Simulation summary

| compound | space group | case | theory | remark | result | measured |
|---|---|---|---|---|---|---|
| In3GaSe3S | P3m1 | +0.8% biaxial strain in the (0001) plane | PBE+D3(BJ) | - | lowest optical phonon at the zone centre (negative if imaginary) 22.74 cm⁻¹ | - |
| CeOS | F-43m | - | DFT-PBE | doubtful: the cell is unstable against strain in DFT | elastic constant C11 171.7 GPa; elastic constant C12 62.99 GPa; elastic constant C44 -236.6 GPa | - |
| Ir4GeSi3 | Pm | - | DFT-PBEsol | - | volume 14.4 Å³/atom | - |
| SnSi4Ge5 | Cm | +0.8% uniaxial strain along [001] | GFN1-xTB (tight binding) | doubtful | electron effective mass 0.35 m_e | - |
| Sc3InN4 | R-3m | - | DFT-PBEsol | - | formation energy -1.52 eV/atom | - |
| Al3As2Sb | P3m1 | - | DFT (LDA) | - | electron effective mass 0.19 m_e | - |
| InAgTe2 | P-421m | - | revTPSS | doubtful | density of states within about 0.2 eV of the Fermi level 0.198 states/eV per atom | - |
| CaCu3Mn4O12 | Im-3 | - | PBE+U | - | formation energy -1.73 eV/atom | - |
| BaSrTi2O6 | Fm-3m | - | DFT (LDA) | - | volume 11.9 Å³/atom | - |
| EuGd2Se4 | I-42d | - | PBE+U | - | largest spin moment on one atom 6.870 μB | - |
| cubic perovskite LaAlO3 | - | +2.25% shear strain between [110] and [001] | GW (G0W0@PBE) | - | calculated smallest direct gap 4.659 eV | unstrained LaAlO3 (R-3c): band gap 5.6 eV (single crystal, optical measurement) |
| YCr4Ge2 | P42/mnm | - | DFT-PBE | - | lattice constant a 7.222 Å; lattice constant c 4.133 Å | - |
| NbWMo2 | Fm-3m | - | PET-MAD-S 1.6 (machine-learned potential) | - | bulk modulus 182 GPa | - |
| CuPt7 | Fm-3m | +1% uniaxial strain along [110] | DFT-PBEsol | - | density 20.20 g/cm³; mean distance to the nearest neighbour 2.741 Å; shortest distance from Pt to its first shell of neighbours 2.741 Å; longest distance from Pt to its first shell of neighbours 2.774 Å; mean transverse strain -0.353 % | unstrained CuPt7 (kitagohaite, Ca7Ge type, Fm-3m): density 19.958 g/cm³ (calculated from X-ray cell) |
| MgSiN2 | R-3m | - | DFT-PBEsol | - | volume 8.4 Å³/atom | - |
| InGa5P5As | P3m1 | - | DFT-PBE | - | lattice constant a 3.974 Å; lattice constant c 19.51 Å; density 4.315 g/cm³; mean distance to the nearest neighbour 2.404 Å; shortest distance from Ga to its first shell of neighbours 2.369 Å; longest distance from Ga to its first shell of neighbours 2.480 Å | - |